Computed values

| compound | space group | case | method | volume [Å³ per atom] | measured |
|---|---|---|---|---|---|
| Au4SnIn | R3 | pressure: 8 GPa | BLYP | 20.6 | - |
| BN | P-6m2 | -2.4% biaxial strain in the (0001) plane | LDA | 8.3 | unstrained BN (F-43m): volume 5.91 Å³/atom (diffraction) |
| WVO4 | Cmmm | - | PBE | 10.9 | - |
| HfZr2SiO8 | I-4 | at 20 GPa | PET-OMAD-S (machine-learned potential) | 9.8 | - |